Simulation summary

CuMo (Pmma, orthorhombic)
functional: PBEsol
cell volume per atom: 13 Å³ per atom

Pd2Co3In3 (P-62m)
functional: r2SCAN
cell volume per atom: 17 Å³ per atom

AgPt2PdO6 (Cmmm, orthorhombic)
functional: SOGGA
cell volume per atom: 11 Å³ per atom

As2S2Se (R-3m, rhombohedral), (0001) biaxial strain, ε = +0.75%
functional: rev-vdW-DF2
cell volume per atom: 21 Å³ per atom

Sr2TeBr2 (R-3m)
functional: HSE06+D3
cell volume per atom: 38 Å³ per atom

PtSnZrSe6 (P3m1, trigonal), (0001) biaxial strain, ε = +3%
functional: LDA
cell volume per atom: 23 Å³ per atom

CrTi4N4 (I4/m, tetragonal)
functional: CHGNet 0.3.0 (machine-learned potential)
cell volume per atom: 10 Å³ per atom

PbGeIn2F10 (C2)
functional: PBEsol
cell volume per atom: 17 Å³ per atom

AlTi5 (Cmmm, orthorhombic), (001) biaxial strain, ε = -0.8%
functional: r2SCAN
cell volume per atom: 17 Å³ per atom

Cd3BaO4 (Cmmm, orthorhombic)
functional: PET-OMat-S (machine-learned potential)
cell volume per atom: 19 Å³ per atom

Ni3Ti5 (P4/mmm, tetragonal)
functional: PBEsol
cell volume per atom: 14 Å³ per atom

Zn6Ca2SiGe (Amm2, orthorhombic)
functional: PBEsol
cell volume per atom: 18 Å³ per atom

Hg2Zn3S5 (R3m)
functional: PET-OMAD-S (machine-learned potential)
cell volume per atom: 21 Å³ per atom

W3MoO12 (Pmmm), -1.6% biaxial strain in the (010) plane
functional: PET-MAD-S 1.6 (machine-learned potential)
cell volume per atom: 13 Å³ per atom

Pt6TiHf3 (Amm2, orthorhombic), (001) biaxial strain, ε = -1%
functional: PBEsol
cell volume per atom: 17 Å³ per atom

Pd2Zr3Si4 (C2/m, monoclinic)
functional: PBEsol
cell volume per atom: 16 Å³ per atom

Al3Co4Nb2 (P-3m1, trigonal)
functional: LDA
remark: doubtful
cell volume per atom: 13 Å³ per atom

Cu9Mn2Sb (P4/mmm, tetragonal), at 3 GPa
functional: PBEsol
cell volume per atom: 12 Å³ per atom

BeO (P42/mnm, tetragonal), -3% uniaxial strain parallel to [100]
functional: HSE06
cell volume per atom: 7 Å³ per atom
measured: unstrained BeO (P42/mnm): volume = 6.97 Å³/atom (diffraction)

SnBePb2Te4 (P2/m, monoclinic)
functional: SevenNet-l3i5 (machine-learned potential)
cell volume per atom: 31 Å³ per atom

WV2Si6 (C222, orthorhombic)
functional: MACE-MPA-0 (machine-learned potential)
cell volume per atom: 13 Å³ per atom

Al2CuMo (P4/mmm, tetragonal), (100) biaxial strain, ε = -2.4%
functional: rSCAN
cell volume per atom: 14 Å³ per atom

SnIrZrLi (P-43m, cubic)
functional: PBEsol
cell volume per atom: 17 Å³ per atom

A15 Mo3Ge (Pm-3n), at 6 GPa
functional: r2SCAN
cell volume per atom: 15 Å³ per atom

Ru2Ge (P-62m, hexagonal)
functional: SCAN+rVV10
cell volume per atom: 14 Å³ per atom

Cd4SSe2Te (Amm2, orthorhombic), at 8 GPa
functional: PBEsol
cell volume per atom: 25 Å³ per atom

Ca2BaNP (P4/mmm, tetragonal), at 3 GPa
functional: HSE06
cell volume per atom: 23 Å³ per atom

ZnCdGe2As4 (P1)
functional: PET-OMat-S (machine-learned potential)
cell volume per atom: 25 Å³ per atom

Ga2In2P2AsSb (C2, monoclinic)
functional: PET-OMat-S (machine-learned potential)
cell volume per atom: 26 Å³ per atom

Pt2CoW2Si4 (P3m1, trigonal)
functional: r2SCAN
cell volume per atom: 16 Å³ per atom

ZnPbMg2S4 (Pm, monoclinic)
functional: LDA
cell volume per atom: 22 Å³ per atom

layered CrLiO2, collinear AFM, moments changing sign from one (11-20) plane to the next
functional: PBEsol
cell volume per atom: 8 Å³ per atom
measured: CrLiO2 (R-3m): volume = 8.76 Å³/atom (diffraction)